compound & symmetry & case & theory & remark & result & measured \\
\hline
column-ordered Sc-substituted AlN (25% of cations, whole columns along c) in the layered hexagonal structure with the buckling fixed at zero & - & Al₃₆Sc₁₂N₄₈ supercell, zero stress & r²SCAN & - & cell parameter a 3.388 angstrom; c-axis lattice parameter 4.290 angstrom & - \\
polar orthorhombic (Pca21) HfO2 with Al on 12.5% of the cation sites and Nb on 12.5% of the cation sites & - & stress-free, one quasi-random Hf24Al4Nb4O64 cell & r2SCAN+rVV10 & not checked against measurements & cell parameter a 5.280 angstrom; b lattice parameter 4.939 angstrom; c-axis lattice parameter 5.010 angstrom & - \\
Pca2₁ ZrO₂ with 12.5% Ga on cation sites and 6.25% F on anion sites & - & fully relaxed Zr₂₈Ga₄O₆₀F₄ supercell, one special quasi-random structure & HSE06 & not checked against measurements & cell parameter a 5.312 angstrom; b lattice parameter 5.028 angstrom; c-axis lattice parameter 5.081 angstrom & - \\
polar orthorhombic (Pca21) ZrO₂ with Ca on 3.12% of the cation sites and compensating vacancies on 1.56% of the O sites & - & (111) film, εxx = εyy = -3%, single SQS cell (Zr₃₁CaO₆₃) & LDA & not checked against measurements & cell parameter a 5.149 angstrom; b lattice parameter 4.976 angstrom; c-axis lattice parameter 5.009 angstrom & - \\
h-BN-like Zn₀.₆₇Mg₀.₃₃O with 4.17% Y and 2.08% compensating vacancies on the cation sublattice, constrained to be planar & - & fully relaxed Zn₂₉Mg₁₆Y₂O₄₈ supercell, one special quasi-random structure & PBEsol & not checked against measurements & cell parameter a 3.468 angstrom; c-axis lattice parameter 4.381 angstrom & - \\
Li-Ta co-doped wurtzite AlN with 8.33% Li and 8.33% Ta on the cation sites & - & fully relaxed Al₄₀Li₄Ta₄N₄₈ supercell, one special quasi-random structure & LDA & not checked against measurements & cell parameter a 3.149 angstrom; c-axis lattice parameter 4.901 angstrom & - \\
anatase TiO2 with 1 Si for Ti in 8 formula units & - & (001) film at -2% biaxial strain, space group P-42m, the ideal anatase cell's axes a ≤ b & PBEsol & not checked against measurements & lattice parameter along the a axis 3.654 angstrom; b-axis lattice constant 3.654 angstrom; c-axis lattice constant 9.764 angstrom; V/f.u. 32.59 Å³ & - \\
polar orthorhombic HfO₂ containing Zr on 75% of the cation sites in a planar arrangement, adjacent cation planes normal to the b axis being filled in turn & - & Zr₂₄Hf₈O₆₄ supercell, zero stress & LDA & - & cell parameter a 5.205 angstrom; b lattice parameter 5.007 angstrom; c-axis lattice parameter 5.022 angstrom & - \\
TiO₂ in the rutile structure & - & (101) film strained 25% of the way to the lattice of SnO2, space group P1, the ideal rutile cell's axes & PBEsol & not checked against measurements; its symmetry isn't settled & lattice parameter along the a axis 4.634 angstrom; b-axis lattice constant 4.637 angstrom; c-axis lattice constant 2.933 angstrom; V/f.u. 31.51 Å³; max(abs(α − 90°), abs(β − 90°), abs(γ − 90°)) 1.0 ° & - \\
w-Al₀.₇₅Sc₀.₂₅N:La with La at 8.33% of cation sites & - & (0001) film, εxx = εyy = -2%, single SQS cell (Al₃₂Sc₁₂La₄N₄₈) & r2SCAN+rVV10 & not checked against measurements & cell parameter a 3.226 angstrom; c-axis lattice parameter 5.192 angstrom & - \\
rock salt Ga0.75Sc0.25N with In on 4.17% of the cation sites & - & stress-free, one quasi-random Ga34Sc12In2N48 cell & PBEsol & not checked against measurements & cell parameter a 4.312 angstrom & - \\
wurtzite ZnO with Si on 4.17% of the cation sites and compensating vacancies on 4.17% of the cation sites & - & stress-free, one quasi-random Zn44Si2O48 cell & PBEsol & not checked against measurements & cell parameter a 3.220 angstrom; c-axis lattice parameter 5.196 angstrom & - \\
w-GaN:La with La at 8.33% of cation sites & - & (0001) film, εxx = εyy = +1%, single SQS cell (Ga₄₄La₄N₄₈) & r2SCAN+rVV10 & not checked against measurements & cell parameter a 3.281 angstrom; c-axis lattice parameter 5.217 angstrom & - \\
anion-substituted WZ ZnO ([Se] = 8.33% of anions) & - & Zn₄₈O₄₄Se₄ supercell, zero stress & r2SCAN+rVV10 & not checked against measurements & cell parameter a 3.282 angstrom; c-axis lattice parameter 5.298 angstrom & - \\
w-GaN:Er with Er at 8.33% of cation sites & - & fully relaxed Ga₄₄Er₄N₄₈ supercell, one special quasi-random structure & HSE06 & not checked against measurements & cell parameter a 3.237 angstrom; c-axis lattice parameter 5.214 angstrom & - \\
Y₂RhSi₃ & P6₃/mmc, #194 & - & r²SCAN & - & unit-cell edge length a 8.137 angstrom; c-axis lattice parameter 7.968 angstrom & a = 8.131, c = 7.893 Å (AlB2-derived hexagonal, powder X-ray diffraction) \\
wurtzite AlN with Mg on 16.7% of the cation sites and Ta on 8.33% of the cation sites & - & (0001) film at +3% biaxial strain, one quasi-random Al36Mg8Ta4N48 cell & r²SCAN & not checked against measurements & cell parameter a 3.279 angstrom; c-axis lattice parameter 4.900 angstrom & - \\
w-Al₀.₆₇Sc₀.₃₃N:La with La at 2.08% of cation sites & - & fully relaxed Al₃₁Sc₁₆LaN₄₈ supercell, one special quasi-random structure & r2SCAN+rVV10 & not checked against measurements & cell parameter a 3.279 angstrom; c-axis lattice parameter 5.015 angstrom & - \\
the 180° domain wall on (11-20) in wurtzite Al0.833Sc0.083Y0.083N & - & the armchair inversion boundary, one random arrangement of 240 sites & r2SCAN+rVV10 & - & single-domain lattice constant a 3.203 angstrom; single-domain lattice parameter c 5.034 angstrom & - \\
polar orthorhombic (Pca21) Hf₀.₅Zr₀.₅O₂ with Al on 6.25% of the cation sites and Ta on 6.25% of the cation sites & - & (001) film, εxx = εyy = -2%, single SQS cell (Hf₁₄Zr₁₄Al₂Ta₂O₆₄) & r2SCAN+rVV10 & not checked against measurements & cell parameter a 5.147 angstrom; b lattice parameter 4.898 angstrom; c-axis lattice parameter 5.105 angstrom & - \\
polar orthorhombic (Pca21) HfO₂ with Y on 6.25% of the cation sites and compensating vacancies on 1.56% of the O sites & - & (001) film, εxx = εyy = +2%, single SQS cell (Hf₃₀Y₂O₆₃) & PBEsol & not checked against measurements & cell parameter a 5.346 angstrom; b lattice parameter 5.134 angstrom; c-axis lattice parameter 5.011 angstrom & - \\
LiPdGa₂ & Fm3̄m, #225 & - & r²SCAN & - & unit-cell edge length a 6.107 angstrom & a = 6.055 Å (diffraction) \\
Pd₃Tl₂Se₂ & R3̄m, #166 & - & r²SCAN & - & a_hex 5.853 angstrom; hexagonal lattice constant c 15.071 angstrom & - \\
rock salt GaN with Er on 25% of the cation sites & - & stress-free, one quasi-random Ga36Er12N48 cell & r²SCAN & not checked against measurements & cell parameter a 4.496 angstrom & - \\